RuPtGeSi (#4) was studied in PET-OMat-S (machine-learned potential), where its Voigt–Reuss–Hill shear modulus equals 59.72 GPa, its isotropic Young's modulus in the Voigt–Reuss–Hill (VRH) scheme equals 162.2 GPa, its νH equals 0.358, its longitudinal sound velocity vl (polycrystalline) equals 4.852 km/s, its transverse wave speed cT in a polycrystalline solid equals 2.283 km/s and its Debye temperature from elastic constants equals 314.6 K. Within PET-OMat-S (machine-learned potential), Fe3NiO4 (#47) is found to have a Voigt–Reuss–Hill shear modulus of 54.16 GPa and an isotropic Young's modulus in the Voigt–Reuss–Hill (VRH) scheme of 144.3 GPa. Within MACE-MPA-0+D3(BJ) (machine-learned potential), CdZnIn4O8 (#216) is found to have a Voigt–Reuss–Hill shear modulus of 48.56 GPa, an isotropic Young's modulus in the Voigt–Reuss–Hill (VRH) scheme of 130.3 GPa, an elastic constant C11 of 182.5 GPa, an elastic constant C12 of 114.3 GPa, an elastic constant C44 of 61.55 GPa and a νH of 0.342. Within PET-OMat-S (machine-learned potential), wurtzite GaN (P63mc) is found to have a Voigt–Reuss–Hill shear modulus of 116.6 GPa, an isotropic Young's modulus in the Voigt–Reuss–Hill (VRH) scheme of 284.9 GPa, an elastic constant C11 of 340.8 GPa, an elastic constant C12 of 104.2 GPa, an elastic constant C13 of 70.58 GPa and an elastic constant C33 of 366.5 GPa. Experimentally, it has a shear modulus of 121 GPa (hexagonal, Voigt average of measured single-crystal stiffnesses), a Young's modulus of 320 GPa, a C11 of 374 GPa (wurtzite), a C12 of 145 GPa (298 K), a C13 of 92 GPa (wurtzite, single crystal, 303 K, resonant ultrasound spectroscopy with laser-Doppler interferometry) and a C33 of 398 GPa (single crystal, 300 K).